Simulation summary

Formula & Symmetry & Case & Functional & Result & experimental value \\
\hline
ordered GaSb$_{0.5}$P$_{0.5}$ & P$\bar{4}$m2 & - & r2SCAN+rVV10 & magnetization M 0.00 μB per atom & - \\
Ag$_8$Os(BC$_2$N$_2$)(BC$_4$N$_4$)$_7$(CN)N & P1 & - & r²SCAN & formation energy per atom 0.35 eV per atom & - \\
baddeleyite (zirconium(IV) oxide) & - & copper incorporated on the zirconium sublattice & the study of a defect (r2SCAN, against HSE06's band edges) & defect formation enthalpy at mid-gap E$_F$ under the growth conditions most favourable to the defect 1.30 eV & - \\
ordered Ba$_{0.5}$Ca$_{0.5}$O & Pnma & (011) facet & the study of adsorption in HSE06 (starting from r2SCAN's structures) & HSE06 adsorption energy of F -0.423 eV & - \\
Bi$_2$MgO$_5$ & Pbca & sodium incorporated on the magnesium sublattice & the study of a defect (r2SCAN, against HSE06's band edges) & defect formation enthalpy at mid-gap E$_F$ under the growth conditions most favourable to the defect 1.08 eV & - \\
Ba$_3$Bi$_2$O$_6$ & I4/mmm & - & r²SCAN & surface energy γ of the (001) face with its energetically favored termination 0.699 J m-2 & - \\
Hf$_4$Ru$_5$In & R$\bar{3}$m & (10$\bar{1}$4) facet & r²SCAN & workfunction 3.90 eV & - \\
Ca3NiSn3 & C2/m & - & r²SCAN & formation energy per atom -0.65 eV per atom & - \\
La$_4$Mg$_3$In & R$\bar{3}$m & - & r2SCAN+rVV10 & B$_0$ 38 GPa & - \\
Na$_2$Sn$_3$I$_8$ & C2/m & - & r2SCAN+rVV10 & V/N 39.7 A^3/atom & - \\
BeCdSn$_2$P$_4$ & I$\bar{4}$ & - & derived from HSE06, and from the study of doping limits (r2SCAN, against HSE06's band edges) & doping-limit window width 1.25 eV & - \\
K$_3$BN$_2$ & P2$_1$/c & - & r²SCAN & V/N 19.4 A^3/atom & - \\
WMnP2 & P63/mmc & (10-14) surface & RPBE & RPBE adsorption energy of H -0.58 eV; RPBE adsorption energy of Cl -1.24 eV; RPBE adsorption energy difference E$_{ads}$(H) − E$_{ads}$(Cl) 0.66 eV & - \\
Hf24SnSi7O64 & P-42m & - & r²SCAN & density 9.16 g cm⁻³; energy relative to the most stable decomposition products 65 meV atom⁻¹; E$_{coh}$ 7.40 eV per atom & - \\
MgSb$_2$O$_6$ (magnesium antimonate) & P$\bar{3}$1m & - & HSE06 & theoretical electronic band gap 4.27 eV & MgSb2O6 (P42/mnm): optical gap = 4.3 eV (powder, optical) \\
CuV(PO$_4$)$_2$ & P$\bar{1}$ & - & r2SCAN+U+rVV10 & B$_0$ 90 GPa & - \\
Tl$_2$ZnTe$_2$ & Ibam & - & r2SCAN+rVV10 & density 7.36 g cm⁻³; energy relative to the most stable decomposition products 50 meV atom⁻¹; E$_{coh}$ 2.65 eV per atom & - \\
Pb7ZnZr8O24 & P1 & - & PBEsol & B$_0$ 94 GPa & - \\
Pd$_6$Al$_5$ & Immm & hydrogen in an interstitial position & r²SCAN & binding energy (BE) of one additional H atom -0.56 eV; volume change on inserting one H atom 3.3 Å^3; change in total magnetization of the cell upon insertion of one H atom 0.00 μ_B & - \\
ordered SrZr$_{0.75}$Ti$_{0.25}$O$_3$ & I4mm & - & r2SCAN+rVV10 & V/N 13.6 A^3/atom & - \\
YPdSn & Pnma & (101) surface & RPBE & RPBE adsorption energy of H -0.39 eV & - \\
SrPb$_2$Bi & P4/mmm & - & r2SCAN+rVV10 & magnetization M 0.00 μB per atom & - \\
YTaB$_4$ & Pbam & - & r²SCAN & B$_0$ 216 GPa & - \\
Hg$_3$Se$_2$S & Cc & - & HSE06 & formation energy per atom -0.29 eV per atom & - \\